DFT results

Compound; Symmetry; Theory; Result; experiment
orthorhombic Sr2Cr2F10·H2O; Cmce; r2SCAN+U; volume 12.1 Å³/atom; volume 12.13 Å³/atom (295 K, diffraction)
YNi2Ga5; Immm; r²SCAN; "elastic constant (C11) 185 GPa; elastic constant (C12) 81.0 GPa; elastic constant (C13) 45.0 GPa; elastic constant (C22) 182 GPa; elastic constant (C23) 92.0 GPa; elastic constant (C33) 179 GPa"; -